{"compound": "GeTiO4", "space_group": "F-43m", "system": "on the lattice of GeSiO4", "method": "PBE0", "computed bandgap [eV]": 7.75}
{"compound": "rutile GeO2", "space_group": "P42/mnm", "system": "at 4 GPa", "method": "GW (G0W0@PBE)", "computed direct gap E_g,dir [eV]": 4.317, "observed": "GeO2 (rutile, P42/mnm) at ambient pressure: band gap = 4.68 eV"}
{"compound": "rock-salt RbCl", "method": "PBE+SOC", "computed direct gap E_g,dir [eV]": 5.013, "observed": "band gap = 8.29 eV"}
{"compound": "cubic perovskite YAlO3", "space_group": "Pm-3m", "method": "PBEsol", "computed direct gap E_g,dir [eV]": 3.396}
{"compound": "ZrAl3-type MnPd3", "method": "PBEsol", "computed bandgap [eV]": 0.00}
{"compound": "NiBi2SiO6", "space_group": "R3", "method": "MACE-MPA-0 (machine-learned potential)", "average volume per atom [A^3/atom]": 11.6}
{"compound": "FePtPdNi", "space_group": "R3m", "method": "vdW-DF-cx", "total magnetic moment per atom [μB/atom]": 0.99}
{"compound": "tetragonal In1 Sb1", "space_group": "P4/mmm, no. 123", "system": "under 1.5 GPa pressure", "method": "r²SCAN", "average volume per atom [A^3/atom]": 28.0, "observed": "In1 Sb1 (F-43m) at ambient pressure: volume = 34.12 Å³/atom (diffraction)"}
{"compound": "alpha-SnO", "system": "under biaxial strain of -3.6% in the (001) plane", "method": "LDA", "DOS near E_F (about ±0.2 eV) [states/eV per atom]": 0.075}
{"compound": "rhombohedral Bi1 Sb1", "space_group": "R3m, no. 160", "system": "under biaxial strain of +1.5% in the (11-20) plane", "method": "PET-OMat-S (machine-learned potential)", "average volume per atom [A^3/atom]": 35.0}
{"compound": "monoclinic Cd1 O3 Sn1", "space_group": "C2/m, no. 12", "system": "-2.4% strain applied along the [010] axis", "method": "r²SCAN", "remark": "doubtful", "hole effective mass (harmonic mean over directions) [m_e]": 1.423}
{"compound": "AuIn5Se8", "space_group": "F-43m", "method": "r2SCAN+D4", "DOS near E_F (about ±0.4 eV) [states/eV per atom]": 0.245}
{"compound": "orthorhombic Al1 Ga1 Pt8 Y2", "space_group": "Cmmm, no. 65", "system": "cell parameters taken from Y2Ni8GaAl", "method": "PBEsol", "mean nearest-neighbour (NN) spacing [Å]": 2.461, "average distance from the Pt site to the atoms in its nearest-neighbour shell [Å]": 2.444}
{"compound": "trigonal C1 Si1", "space_group": "P3m1, no. 156", "method": "RPBE", "computed direct gap E_g,dir [eV]": 2.891, "observed": "C1 Si1 (cubic, F-43m): smallest direct gap = 6.0 eV (300 K)"}
{"compound": "beta-Si3N4", "method": "PBEsol", "θ_D from elastic constants [K]": 924.6, "observed": "Si3N4 (amorphous): Debye temperature = 985 K"}
{"compound": "trigonal Co3 Ni2 Ru1", "space_group": "P3m1, no. 156", "system": "cell parameters taken from RuRh2Co3", "method": "PBE", "total magnetic moment per atom [μB/atom]": 0.98}